Computed values

compound  space group  system  theory  remark  result  observed
PdPtF6  R-3  -  PET-OMat-S (machine-learned potential)  -  average volume per atom 13.9 A^3/atom  volume 13.11 Å³/atom (diffraction)
Hg2SSe  R3m  -  DFT (r2SCAN)  -  G_Hill 13.52 GPa; polycrystalline Young's modulus (Hill) 37.38 GPa; elastic tensor component C11 76.28 GPa; elastic tensor component C12 43.28 GPa; elastic tensor component C13 39.18 GPa; elastic tensor component C33 82.66 GPa  -
HfMoSe4  P2/m  -  DFT (PBE)  -  computed bandgap energy 0.00 eV  -
Au2Ga2SSe3  P3m1  -  rev-vdW-DF2  doubtful: it includes the strain energy of another functional's geometry  enthalpy of formation -0.10 eV/atom  -
HfZr2TiO8  P-4m2  -  DFT (PBE)  -  enthalpy of formation -3.29 eV/atom  -
Cd2SSe  P3m1  -0.5% biaxial strain in the (0001) plane  DFT (PBEsol)  -  direction-averaged hole mass mh (harmonic mean) 0.216 mₑ; elastic strain energy 0.393 meV/atom; average in-plane stress (tensile positive) -0.450 GPa  -
CsReS4  I41/amd  -  MACE-MPA-0 (machine-learned potential)  -  G_Hill 4.71 GPa; polycrystalline Young's modulus (Hill) 12.63 GPa; elastic tensor component C11 17.28 GPa; elastic tensor component C12 6.83 GPa; elastic tensor component C13 12.28 GPa; elastic tensor component C33 34.65 GPa  -
NaCl-type terbium arsenide  -  -  SCAN  -  total density of states (TDOS) at EF 0.064 states/eV per atom; spin polarisation near the Fermi level 81.92 %; largest local spin magnetic moment μ_spin 5.882 μB  ordered moment 7.7 μB (powder, for Tb, neutron diffraction)
PbSrTi2O6  P4mm  -  MACE-MPA-0+D3(BJ) (machine-learned potential)  -  average volume per atom 12.3 A^3/atom  -
wurtzite Si0.5Ge0.5  P63mc  -  HSEsol  -  computed direct gap Eg,dir 1.068 eV  -
GaAl3N4  Pm  -  HSE06@PBE  -  computed direct gap Eg,dir 4.872 eV  Al0.75Ga0.25N (alloy, wurtzite, P63mc): band gap 5.25 eV (film, 300 K, deep-UV photoluminescence)
Ta8CN7  Pm  +3% uniaxial strain along [100], other dimensions held  DFT (r2SCAN)  -  near-Fermi-level density of states (DOS, window half-width ≈ 0.4 eV) 0.249 states/eV per atom; elastic strain energy 13.63 meV/atom; σ_uniaxial (tensile > 0) 11.08 GPa  -
ordered Mg0.25Cd0.75Se  Amm2  -  HSE06@PBE  -  computed direct gap Eg,dir 1.689 eV  -
BiPS4  Cmcm  -  DFT (r2SCAN)  -  density 3.878 g/cm^3; average nearest-neighbor distance 2.139 angstrom; lattice constant a 8.690 angstrom; lattice constant b 7.603 angstrom; unit-cell edge length c 9.546 angstrom; average first-shell bond length around the S site 2.047 angstrom  BiPS4 (Ibca): density 4.18 g/cm³ (single crystal, directly measured density)
MgGaAlSe4  I-4  at 4 GPa  GW (G0W0@PBE)  -  computed bandgap energy 3.67 eV  -
tetragonal bismuth chloride oxide  P4/nmm  -  WC  -  direction-averaged hole mass mh (harmonic mean) 1.119 mₑ  -
Mn2PtPd5  P4/mmm  +0.8% biaxial strain in the (110) plane  DFT (PBEsol)  -  average volume per atom 14.4 A^3/atom  -
CoNi2Sn6  I4/mmm  -  TPSS  -  near-Fermi-level density of states (DOS, window half-width ≈ 0.2 eV) 0.400 states/eV per atom  -
HgGa2S4  Ama2  +1.2% biaxial strain in the (001) plane  DFT (PBEsol)  -  elastic strain energy 0.734 meV/atom; average in-plane stress (tensile positive) 0.500 GPa  -
Ba2SrTi3O9  Pmm2  +3% shear strain between [100] and [001]  DFT (PBE)  doubtful: the cells may differ in a second way, such as a distortion that only some of them made, so their differences needn't come from the stated change  direction-averaged hole mass mh (harmonic mean) 1.288 mₑ; elastic strain energy 2.213 meV/atom; stress in shear 2.358 GPa  -
rhombohedral BaTiO3  R3m  -  GW (G0W0@LDA)  -  computed bandgap energy 3.97 eV  BaTiO3 (tetragonal, P4mm): band gap 3.3 eV
WO3  Pm-3m  -  DFT (PBEsol)  -  Poisson's ratio (Hill) 0.275; polycrystalline longitudinal sound velocity 7.769 km s⁻¹; polycrystalline transverse sound velocity 4.328 km s⁻¹; Debye characteristic temperature from elastic data 598.1 K  WO3 (phase not stated): Debye temperature 380 K (1 to 55 K, calorimetric, heat capacity)
SnO  -  sheet, +4% biaxial strain in its plane  DFT-LDA  without LO-TO splitting  highest optical phonon frequency at Γ 499 cm⁻¹  -
SnAsBr  P3m1  -  PET-MAD-S 1.6 (machine-learned potential)  doubtful: it includes the strain energy of another functional's geometry  enthalpy of formation -0.25 eV/atom  -
ordered Cd0.5Zn0.5O  P3m1  -1.2% biaxial strain in the (0001) plane  PET-OMAD-S (machine-learned potential)  -  average volume per atom 13.7 A^3/atom  -
TiSSe  R3m  -  DFT (PBE)  doubtful: it includes the strain energy of another functional's geometry  enthalpy of formation -1.12 eV/atom  -
HgZnSeTe  R3m  -2% uniaxial strain along [0001]  MACE-MPA-0 (machine-learned potential)  -  min. optical phonon freq. at Γ (imag. as negative) 26.77 cm⁻¹  -
Cs3TlCl6  Fm-3m  -  DFT (PBE)  -  average volume per atom 40.6 A^3/atom  -
double hexagonal close-packed iron  -  -  SCAN  doubtful  near-Fermi-level density of states (DOS, window half-width ≈ 0.2 eV) 1.608 states/eV per atom; ⟨vF⟩ 2.674 10⁵ m/s  -
CoCuAl  Pm  at 2.5 GPa  DFT-LDA  -  near-Fermi-level density of states (DOS, window half-width ≈ 0.4 eV) 0.844 states/eV per atom; spin polarisation near the Fermi level -25.90 %; largest local spin magnetic moment μ_spin 0.695 μB  -
AlB3N2As2  Pmm2  -  DFT-LDA  -  average volume per atom 13.0 A^3/atom  -
ordered Sn0.5Ge0.5O2  -  two-dimensional crystal, -1.6% uniaxial strain along a shortest lattice vector  DFT (PBE)  -  electron affinity 5.62 eV  -